{"formula": "wurtzite indium(III) antimonide", "xc": "PBEsol", "length of lattice vector a [Å]": 4.600, "cell length c [Å]": 7.568, "mass density [g/cm^3]": 5.666, "mean nearest-neighbor separation [Å]": 2.822, "shortest interatomic distance [Å]": 2.822, "observed": "InSb (P63mc): a = 4.571, c = 7.522 Å (nanostructure, X-ray diffraction); InSb (cubic, F-43m): density = 5.78 g/cm³"}
{"formula": "sphalerite zinc(II) selenide (110)", "case": "4.1 Å thick", "xc": "LDA+U", "ionization potential [eV]": 6.2, "observed": "ionisation energy = 6.82 eV ((110) face)"}
{"formula": "SnSSe", "sg": "P3m1", "case": "2D form, number of layers: 2", "xc": "PBE+D3(BJ)", "mean nearest-neighbor separation [Å]": 2.642, "vertical distance between the top and bottom atoms [Å]": 9.089, "average spacing between neighboring layers [Å]": 6.059}
{"formula": "rhombohedral indium(II) selenide", "case": "2D form, number of layers: 2", "xc": "vdW-DF-cx", "EA [eV]": 4.6, "observed": "InSe (layered, R3m): electron affinity = 4.45 eV (few layers)"}
{"formula": "NiFeB (010)", "sg": "Ima2", "case": "10.0 Å thick", "xc": "PBEsol", "magnetic moment [Bohr magnetons per atom]": 0.8}
{"formula": "In3AlP3As", "sg": "Amm2", "xc": "MACE-MPA-0 (machine-learned potential)", "mean atomic volume [Å3/atom]": 26}
{"formula": "orthorhombic palladium monogermanide (010)", "case": "3.5 Å thick", "xc": "PBEsol", "surface formation energy [J/m^2]": 1.2}
{"formula": "Al5Ni2Co2Ir", "sg": "R3m", "case": "Sn substitutional on Al (next to 4 Co and 4 Ni), 5% Sn doping", "xc": "PBEsol", "density of states within about 0.4 eV of the Fermi energy [states/eV per atom]": 0.557, "near-E_F spin polarization [%]": -7.64, "total spin magnetic moment of the cell [μB]": 2.444, "maximum local spin moment [μB]": 0.427}
{"formula": "ScGa2AlO6", "sg": "R3", "xc": "MACE-MPA-0 (machine-learned potential)", "elastic tensor component C44 [GPa]": 77.88, "highest phonon frequency at q = 0 for the cell used in the calculation [cm-1]": 657.0, "mixing energy relative to Sc3AlO6 and Ga3AlO6 in the R3 structure [meV/atom]": 19.13}
{"formula": "Al5Ag3", "sg": "Amm2", "case": "neutral Al vacancy defect (site 1 of 4), aluminum-rich, 32 atoms/cell", "xc": "PBEsol", "formation energy E_f [eV]": 0.6}
{"formula": "rubidium auride (RbAu)", "sg": "Pm-3m", "xc": "HSEsol", "calculated E_gap [eV]": 0.5}
{"formula": "AlAu (100)", "sg": "P2_1/m", "case": "19.1 Å thick", "xc": "PBE", "vacuum work function [eV]": 4.3}
{"formula": "SnPt", "case": "film, in (10-10) orientation,, ≈7-Å-thick layer", "xc": "PBEsol", "length of lattice vector a [Å]": 4.124, "b lattice parameter [Å]": 5.441, "mean nearest-neighbor separation [Å]": 2.676, "vertical distance between the top and bottom atoms [Å]": 5.529}
{"formula": "In3TeSeS", "case": "sheet", "xc": "PBEsol", "remark": "doubtful: it includes the strain energy of another functional's geometry", "ΔE_mix vs. isostructural 2D In3Se2S and 2D In3Te2S [meV/atom]": -1.771}
{"formula": "PbFCl", "sg": "Pmmn", "case": "neutral F interstitial, under -2% of biaxial strain in the (100) plane, 24-atom cell", "xc": "LDA", "total spin magnetic moment of the cell [μB]": 1, "maximum local spin moment [μB]": 0.288}
{"formula": "BAlN2", "sg": "Pmn21", "xc": "PBEsol", "mean atomic volume [Å3/atom]": 8}
{"formula": "Ga2SeS", "sg": "P-3m1", "case": "sheet, 2 layers", "xc": "PBE+D3(BJ)", "cleavage energy E_cl [J/m^2]": 0.3}
{"formula": "AuSrSi3", "sg": "I4mm", "case": "neutral Si vacancy defect (5-fold site), 25-atom supercell, +0.75% in-plane biaxial strain, (001)-oriented in the ordered crystal's frame, pure-element reservoirs", "xc": "PBEsol", "formation energy E_f [eV]": 1.6}
{"formula": "In3P2As", "sg": "Cm", "xc": "PBEsol", "bulk modulus B [GPa]": 63}
{"formula": "BiNa", "sg": "P4/mmm", "case": "neutral Bi self-interstitial, 32 atoms/cell", "xc": "PBEsol", "density of states within about 0.4 eV of the Fermi energy [states/eV per atom]": 0.386}
{"formula": "NbC", "sg": "F-43m", "case": "(110) surface, 10.2 Å film", "xc": "PBE", "vacuum work function [eV]": 3.8, "observed": "NbC (Fm-3m): work function = 4.02 eV (298 K)"}
{"formula": "HfNbS4", "sg": "P-3m1", "case": "neutral S vacancy (next to 3 Nb), 24-atom cell, from the pure elements", "xc": "PET-OMAD-S (machine-learned potential)", "remark": "doubtful: it includes the strain energy of another functional's geometry", "formation energy E_f [eV]": 2.2}
{"formula": "GeIn2Te4", "case": "2D form", "xc": "PBEsol", "density of states within about 0.4 eV of the Fermi energy [states/eV per atom]": 0.284}
{"formula": "molybdenum(IV) sulfide (MoS2)", "case": "2D form, +1.5% in-plane biaxial strain", "xc": "PW91", "ionization potential [eV]": 5.9}
{"formula": "Sn3CdZn2O6", "sg": "Cm", "xc": "LDA", "hole conductivity effective mass (directional harmonic mean) [m0]": 0.336}
{"formula": "Mo2W2SeS3Te4", "case": "2D form", "xc": "Stillinger-Weber (force field)", "ΔE_mix vs. isostructural 2D WMoS2Te2 and 2D WMoSe2Te2 [meV/atom]": 0.900}
{"formula": "Tl3AsSe3", "sg": "R3m", "xc": "PBEsol", "enthalpy of formation [eV/atom]": -0.3}
{"formula": "elemental silver (Ag)", "case": "film, in (0001) orientation,, approximately 7 Å thick, with In on the outermost Ag sites", "xc": "PBE", "vacuum work function [eV]": 3.5}
{"formula": "palladium (Pd)", "case": "film, in (001) orientation,, approximately 10 Å thick, with Cu on the outermost Pd sites", "xc": "LDA", "density of states within about 0.2 eV of the Fermi energy [states/eV per atom]": 1.221}
{"formula": "AlCoRhTi", "sg": "P4mm", "xc": "PET-OMAD-S (machine-learned potential)", "mean atomic volume [Å3/atom]": 13}
{"formula": "cubic spinel cadmium indium oxide", "case": "neutral Cd vacancy defect, 28-atom cell, chemical potentials of the pure elements", "xc": "PBEsol", "formation energy E_f [eV]": 5.8}
{"formula": "ZB indium(III) phosphide", "xc": "GFN1-xTB (tight binding)", "arithmetic mean of the Voigt and Reuss shear moduli [GPa]": 23.21, "E_Hill [GPa]": 62.52, "elastic tensor component C11 [GPa]": 88.91, "elastic tensor component C12 [GPa]": 57.63, "elastic tensor component C44 [GPa]": 30.24, "Hill-averaged Poisson ratio": 0.347, "observed": "shear modulus = 33 GPa, Young's modulus = 86 GPa, C11 = 101.1 GPa (298 K), C12 = 57.6 GPa (cubic ZnS structure), C44 = 46 GPa (single crystal, 298 K), Poisson's ratio = 0.36"}